YGaAl6N8 (space group C2/m) by HSE06@PBE → calculated smallest direct gap 4.327 eV
Co (cobalt) (space group No. 227) by DFT-r2SCAN → bulk modulus 205 GPa [experiment: Co (P63/mmc): bulk modulus = 191.4 GPa (isothermal)]
MnGaS₂I (space group No. 10) by DFT-r2SCAN → net magnetic moment 0.00 μB per atom
Sc₂CrFeO₆ (space group No. 146) by rev-vdW-DF2+U → net magnetic moment 0.20 μB per atom
IrGe (space group No. 62), +1% biaxial strain in the (001) plane, other dimensions held by optB88-vdW → density of states within about 0.2 eV of the Fermi level 0.576 states/eV per atom, energy relative to the unstrained cell 4.099 meV/atom, mean in-plane stress, positive in tension 3.687 GPa
PbSi₄C₅ (space group No. 160) by DFT-PBE (remark: doubtful: the gap is so narrow that the bands may be inverted) → hole mass (harmonic mean over directions) 0.623 m_e
NaC (sodium carbide) (space group No. 142) by HSE06@PBE → calculated smallest direct gap 4.732 eV
Y₂TaAsO₈ (space group No. 8), -3% biaxial strain in the (100) plane by DFT-HSE06 → calculated band gap 4.61 eV
Al5P2As3 (space group R3m) by PBE+D3(BJ) → lowest optical phonon at the zone centre (negative if imaginary) 54.94 cm⁻¹
Sn₄Se₅S₃ (space group No. 8) by DFT-PBE (remark: doubtful) → hole mass (harmonic mean over directions) 0.651 m_e
LiAlBr4 (space group Cmmm) by PBE+D3(BJ) (remark: without LO-TO splitting) → highest zone-center phonon frequency 356 cm⁻¹
rutile (titanium dioxide) by DFT-PBE → formation energy -3.00 eV per atom [experiment: formation enthalpy = -944 kJ/mol, or -3.261 eV/atom (rutile, 298 K)]
Mg₅Zn₂Se₇ (space group No. 71) by DFT-r2SCAN → volume 20.0 Å³ per atom
Al8Te3Se3S2 (space group P3m1) by PBE+D3(BJ) → formation energy -0.53 eV per atom
HfTi₃O₈ (space group No. 65), +3% biaxial strain in the (100) plane, other dimensions held by PBE+U → calculated band gap 2.10 eV
Sn₃WO₈ (space group No. 3) by DFT-PBE → mean distance from the Sn site to its 7 nearest neighbours 2.367 Å
InAlSb₂ (space group No. 115) by DFT-r2SCAN → calculated smallest direct gap 0.929 eV
wurtzite zinc sulfide (space group No. 186), +2.25% uniaxial strain along [0001], other dimensions held by rev-vdW-DF2 (remark: without LO-TO splitting) → highest zone-center phonon frequency 313 cm⁻¹ [experiment: unstrained ZnS (F-43m): highest zone-centre phonon = 277 cm⁻¹ (Raman scattering at room temperature)]
2H-gallium phosphide by PET-MAD-S 1.6+D3(BJ) (machine-learned potential) (remark: without LO-TO splitting) → highest zone-center phonon frequency 370 cm⁻¹ [experiment: GaP (F-43m): highest zone-centre phonon = 364.8 cm⁻¹ (far-infrared ellipsometry)]
NbSiC₂ (space group No. 156), +2% biaxial strain in the (0001) plane, other dimensions held by DFT-PBE → energy relative to the unstrained cell 12.24 meV/atom, mean in-plane stress, positive in tension 8.364 GPa
PtZnSi (space group No. 216) by SevenNet-l3i5 (machine-learned potential) → lowest optical phonon at the zone centre (negative if imaginary) 148.5 cm⁻¹
Sr₂HfZrO₆ (space group No. 12) by HSE06@PBE → calculated band gap 5.68 eV
CoRuGeSi (space group No. 99) by WC → density of states within about 0.2 eV of the Fermi level 0.719 states/eV per atom, mean Fermi velocity 2.355 10⁵ m/s
Tm₂Er₇V₁₀Ge₁₀ (space group No. 71) by DFT-PBE → volume 18.7 Å³ per atom